As2Na2OV2 (I4/mmm); DFT (r2SCAN); volume 17 Å^3/atom
In13N8 (R3m); r2SCAN+rVV10; volume 18 Å^3/atom
O6Si2Ti (Pbcn); DFT (r2SCAN); volume 11 Å^3/atom
inverse trirutile Cr2WO6 (P42/mnm); r2SCAN+U; volume 10 Å^3/atom [experiment: volume 10.35 Å³/atom (diffraction)]
W3Si (P4/nmm); DFT (r2SCAN); volume 15 Å^3/atom
neodymium orthotantalate (NdTaO4) (I222); DFT-PBEsol; volume 14 Å^3/atom [experiment: NdTaO4 (C2/c): volume 13.06 Å³/atom (diffraction)]
gadolinium(III) oxide (Gd2O3) (P63mc); r2SCAN+rVV10; volume 14 Å^3/atom [experiment: Gd2O3 (Ia-3): volume 15.70 Å³/atom (diffraction)]
N4Si2W (P63/mmc); r2SCAN+rVV10; volume 10 Å^3/atom